Crystal & Space group & Case & Functional & Remark & V/N [Å3/atom] & measured \\
\hline
MnAu5 & Amm2 & - & r²SCAN & - & 17.3 & - \\
Au5Zn4Ge & P4/mmm & P = 16 GPa & HSE06 & - & 14.8 & - \\
ordered Hf0.5Zr0.5TiCrRu & P-4m2 & - & r²SCAN & doubtful & 16.0 & - \\
MnP-type MoAs & - & - & r²SCAN+rVV10 & - & 16.1 & - \\
CoFe & C2/m & +1.5% isotropic strain within the (001) plane & GGA-PBEsol & - & 10.0 & unstrained CoFe (Pm-3m): volume 11.66 Å³/atom (diffraction) \\
Ga7AlSe5S3 & P3m1 & +2.25% biaxial strain in the (0001) plane & PET-MAD-S 1.6+D3(BJ) (machine-learned potential) & - & 24.1 & - \\
tetragonal perovskite KMnF3 & I4/mcm & -1.5% uniaxial deformation along [001] & GGA-PBEsol & not the ground state & 14.4 & unstrained KMnF3 (Pm-3m): volume 14.65 Å³/atom (293 K, diffraction) \\
Ta2NbW2Al4 & C2/m & - & r²SCAN & - & 16.3 & - \\
K2CaTiSe4 & P1 & - & GGA-PBEsol & - & 26.3 & - \\
Ge2Si & I4/mmm & atoms initially in the MoSi2-type arrangement & GGA-PBEsol & - & 17.4 & - \\
C4H6O & C2/c & - & SCAN+rVV10 & - & 7.9 & volume 9.19 Å³/atom (200 K, diffraction) \\
Ba2FeCuO4 & C2/m & P = 4.5 GPa & CHGNet 0.3.0 (machine-learned potential) & doubtful: it relaxed to a cell whose proportions differ from the given one's by over 8% & 16.4 & - \\
Pb2ZnSTe2 & I4/mmm & - & r²SCAN & - & 31.2 & - \\
TlCrF6 & R-3 & -0.75% biaxial strain in the (0001) plane & SevenNet-0 (machine-learned potential) & - & 15.7 & - \\
RuCoNi2 & Imm2 & -0.75% uniaxial strain along [001] & PET-OMat-S (machine-learned potential) & - & 11.6 & - \\
GaBiS2 & R-3m & - & r²SCAN & - & 23.8 & - \\